At the r²SCAN level, CaTa₂O₁₁P₂ in C2/c shows a Ca-projected ⟨ωph⟩ of 210 1/cm, a Ta-projected ⟨ωph⟩ of 187 1/cm, a P-projected ⟨ωph⟩ of 652 1/cm and an O-projected ⟨ωph⟩ of 496 1/cm.
According to r²SCAN, calcium magnesium sulfide (CaMg₂S₃) in P3̄m1 has a Ca-projected ⟨ωph⟩ of 201 1/cm, a Mg-projected ⟨ωph⟩ of 210 1/cm and a S-projected ⟨ωph⟩ of 226 1/cm.
According to r²SCAN, strontium gallium oxide (Sr₅Ga₆O₁₄) in P2₁/c has a Sr-projected ⟨ωph⟩ of 135 1/cm, a Ga-projected ⟨ωph⟩ of 252 1/cm and an O-projected ⟨ωph⟩ of 428 1/cm.
According to r²SCAN, rubidium silanide (RbSiH₃) in P2₁/m has a Rb-projected ⟨ωph⟩ of 65 1/cm, a Si-projected ⟨ωph⟩ of 201 1/cm and a H-projected ⟨ωph⟩ of 1059 1/cm.
When RhCaO3 (Cmcm) is measured, the Debye temperature is 524 K (calorimetric, heat capacity). At the r²SCAN level, post-perovskite RhCaO₃ shows a phonon band centre of 356 1/cm, a θD (from mean phonon frequency) of 682 K, a width of the largest phonon bandgap of 0 1/cm, an energy of zero-point lattice vibrations of 66.1 meV per atom and a cV(298 K) of 0.504 J/(g K).
According to r²SCAN, strontium trisulfide (SrS₃) in P4̄2₁m has a Sr-projected ⟨ωph⟩ of 95 1/cm and a S-projected ⟨ωph⟩ of 230 1/cm.
According to r²SCAN, lithium calcium uranium selenide (Li₃Ca₂USe₆) in C2/m has a Li-projected ⟨ωph⟩ of 188 1/cm, a Ca-projected ⟨ωph⟩ of 182 1/cm, a U-projected ⟨ωph⟩ of 112 1/cm and a Se-projected ⟨ωph⟩ of 127 1/cm.
According to r²SCAN, magnesium gallium rhodium oxide (MgGaRhO₄) in Imma has a Mg-projected ⟨ωph⟩ of 353 1/cm, a Ga-projected ⟨ωph⟩ of 244 1/cm, a Rh-projected ⟨ωph⟩ of 263 1/cm and an O-projected ⟨ωph⟩ of 494 1/cm.